Simulation summary

GeIn2S2Te2 (Imm2, No. 44) by r2SCAN -> ΔEf -0.3 eV per atom
ordered W0.75Mo0.25Se2 (Imm2, No. 44), (010)-plane biaxial strain: -2% by PBE+D3(BJ) -> V/N 19 Å^3/atom
W2MoReS8 (P-6m2), +4.5% shear strain between [1-100] and [11-20] by GFN1-xTB (tight binding) -> D(E) averaged from about 0.4 eV below to about 0.4 eV above EF 0.220 states/eV per atom, E_strained − E_unstrained 5.003 meV/atom, shear stress τ 2.129 GPa
ordered Sn0.5Si0.5O2 (C2, No. 5), at the lattice parameters of GeSiO4 by PBEsol -> lowest zone-centre optic mode frequency (negative when imaginary) 40.19 1/cm
gallium selenide (GaSe), nanosheet, in-plane εxx = εyy = -1.2% by AM05 -> EA 3.5 eV
strontium manganese oxide Sr2Mn2O5 (Pbam, No. 55) by MACE-MPA-0 (machine-learned potential) (remark: not the ground state) -> V/N 13 Å^3/atom; vs observed: volume = 12.58 Å³/atom (diffraction)
ThCr2Si2-type Co2BaAs2, opposite spins on successive (001) layers by LDA -> magnetic moment 0.0 μB per atom
SiGe (C2/c) by LDA -> D(E) averaged from about 0.2 eV below to about 0.2 eV above EF 0.135 states/eV per atom
titanium iridium cobalt silicide TiIrCo2Si4 (Pm, No. 6) by PBEsol -> average Co-site bond length (first coordination sphere) 2.515 angstrom
CoAuSn8 (C222) by SevenNet-0 (machine-learned potential) -> V/N 25 Å^3/atom
YScO3 (P63/mmc), +1.6% uniaxial strain along [1-100] by PBE (remark: doubtful) -> hole eff. mass (directional harmonic avg.) 1.411 m_e
HfTaNbN3 (I4mm) by LAK -> D(E) averaged from about 0.2 eV below to about 0.2 eV above EF 0.316 states/eV per atom